DFT results

| Formula | Space group | System | Functional | Remark | Result | lab value |
|---|---|---|---|---|---|---|
| HgMg$_{2}$O$_{6}$Zn$_{3}$ | P3m1, trigonal | - | PBEsol+D3(BJ) | - | cell volume per atom 12 A^3/atom | - |
| Mo$_{3}$Nb$_{4}$Ta$_{2}$W$_{3}$ | Cm, monoclinic | - | r2SCAN+SOC | - | cell volume per atom 17 A^3/atom | - |
| Si$_{2}$Y | I4/mmm, tetragonal | - | RPA@r2SCAN | doubtful: it includes the strain energy of another functional's geometry | E$_{f}$ -0.2 eV per atom | - |
| Al3PAs2 | I-4m2 | - | DFT-HSE06 | - | theoretical lowest direct band-gap energy E$_{dir}$ 2.538 eV | - |
| ordered In$_{0.75}$Al$_{0.25}$P$_{0.75}$As$_{0.25}$ | Amm2, orthorhombic | +2.4% equibiaxial strain in (010) | SCAN+rVV10 | - | cell volume per atom 25 A^3/atom | - |
| Ni2Cu3 | C2/m | - | EAM (force field) | - | cell volume per atom 11 A^3/atom | - |
| β-BeO | - | - | GLLB-SC | - | theoretical lowest direct band-gap energy E$_{dir}$ 11.07 eV | BeO (P63mc): band gap 10.6 eV |
| CdGa2PbAs4 | I-42m | - | DFT-PBEsol | - | elastic modulus C$_{44}$ 36.51 GPa; Poisson's ratio (Voigt–Reuss–Hill average) 0.292; polycrystalline P-wave velocity 3.942 km/s; S-wave velocity of the polycrystalline material 2.136 km/s; elastic Debye temperature θ$_{D}$ 239.9 K | - |
| ordered In$_{0.5}$Al$_{0.5}$P$_{0.25}$As$_{0.75}$ | P3m1, trigonal | +1.2% equibiaxial strain in (10-10) | DFT-r2SCAN | - | cell volume per atom 25 A^3/atom | - |
| SrCdAgSn2 | I-4m2 | - | DFT-r2SCAN | - | DOS within ~0.2 eV of E$_{F}$ 0.211 states/eV per atom; direction-averaged Drude plasma frequency 4.298 eV; Drude plasma frequency for light polarized in the basal plane 4.541 eV; intraband plasma frequency ω$_{p}$ (E ∥ c) 3.767 eV; direction-averaged resistivity scaling figure of merit (ρ$_{0λ}$) 25.62 10⁻¹⁶ Ω m²; basal-plane ρλ 23.50 10⁻¹⁶ Ω m² | - |
| Pb2SnI6 | C2/m | - | LDA (VWN) | - | conduction-band effective mass 0.31 m_0 | - |
| MoNb$_{4}$ | I4/m, tetragonal | (001)-plane biaxial strain: +1%, cell clamped out of plane | PET-OMAD-S (machine-learned potential) | without LO-TO splitting | highest phonon wavenumber at q = 0 (without LO–TO splitting) 205 cm⁻¹ | - |
| PbPt$_{2}$SiZr$_{2}$ | R3m, rhombohedral | - | GLLB-SC | - | theoretical lowest direct band-gap energy E$_{dir}$ 1.522 eV | - |
| ordered K$_{0.5}$Na$_{0.5}$TlI$_{2}$ | P2/m, monoclinic | uniaxial strain ε = -1.5% along [100] | DFT-PBEsol | - | ΔE vs. the undeformed cell 0.318 meV atom⁻¹; uniaxial stress σ (positive in tension) -0.171 GPa | - |
| RhTa$_{5}$ | C2/m, monoclinic | - | DFT-HSE06 | - | E$_{f}$ -0.3 eV per atom | - |
| PSeV | Immm, orthorhombic | fixed NbPSe cell | DFT-PBEsol | - | average nearest-neighbor distance ⟨d$_{NN}$⟩ 2.538 Å; avg. NN distance at the V site (9 neighbors) 2.644 Å | - |
| F$_{6}$NiSn | R-3, rhombohedral | at a pressure of 10 GPa | MACE-MPA-0 (machine-learned potential) | - | cell volume per atom 11 A^3/atom | F6NiSn (R-3) at ambient pressure: volume 13.18 Å³/atom (diffraction) |
| Au$_{6}$CuZn$_{2}$ | P-1, triclinic | - | PET-MAD-S 1.6 (machine-learned potential) | doubtful: the cell and its end members may not have kept one structure | energy of mixing ΔE$_{mix}$ (reference states: Au$_{2}$Cu and Au$_{2}$Zn, both in space group C2/m) -11.34 meV atom⁻¹ | - |
| NaLi2AcP2 | P-3m1 | -4.5% biaxial strain in the (0001) plane | DFT (LDA) | - | cell volume per atom 18 A^3/atom | - |
| Sc$_{2}$Se$_{2}$Te | Immm, orthorhombic | - | DFT-r2SCAN | - | S-wave velocity of the polycrystalline material 2.581 km/s; elastic Debye temperature θ$_{D}$ 283.3 K | - |
| InMgPdRu | F-43m, cubic | -2.4% equibiaxial strain in (111) | DFT-r2SCAN | - | lowest zone-center optical phonon frequency (negative if imaginary) 159.0 cm⁻¹ | - |
| CuNi$_{2}$Zr | I-4m2, tetragonal | - | DFT-PBEsol | - | elastic Debye temperature θ$_{D}$ 400.2 K | - |
| AlRu$_{2}$SiY | I4mm, tetragonal | - | MS2 | - | DOS within ~0.2 eV of E$_{F}$ 0.343 states/eV per atom | - |
| Ca$_{4}$GeS$_{5}$ | I4, tetragonal | - | PET-MAD-S 1.6 (machine-learned potential) | - | cell volume per atom 23 A^3/atom | - |
| Al$_{2}$CaS$_{4}$ | R-3m, rhombohedral | under +4.5% shear between [1-100] and [0001] | vdW-DF3-opt2 | - | ΔE vs. the undeformed cell 2.126 meV atom⁻¹; τ$_{shear}$ 0.696 GPa | - |
| LaAgW2O8 | I-4 | - | DFT-PBEsol | - | bulk modulus B$_{0}$ 81 GPa | - |
| Ge$_{2}$MoSi$_{2}$V$_{3}$ | Pmm2, orthorhombic | - | DFT-PBEsol | - | cell volume per atom 14 A^3/atom | - |
| MgAuGaSe3 | Cm | - | PET-MAD-S 1.6 (machine-learned potential) | - | cell volume per atom 25 A^3/atom | - |
| PbSSeSn | R-3m, rhombohedral | -3% equibiaxial strain in (0001) | DFT-PBEsol | - | lowest zone-center optical phonon frequency (negative if imaginary) 41.79 cm⁻¹ | - |
| Ag3TiAl4 | P4/mmm | - | DFT (LDA) | - | DOS within ~0.2 eV of E$_{F}$ 0.441 states/eV per atom | - |
| AgBr$_{6}$Ca$_{2}$Li | R3, rhombohedral | uniaxial strain ε = +4.5% along [1-100] | DFT-PBEsol | without LO-TO splitting | highest phonon wavenumber at q = 0 (without LO–TO splitting) 239 cm⁻¹ | - |
| Cs3PS3 | R3m | -0.75% uniaxial strain along [1-100] | MACE-MPA-0 (machine-learned potential) | - | ΔE vs. the undeformed cell 0.067 meV atom⁻¹; uniaxial stress σ (positive in tension) -0.087 GPa | - |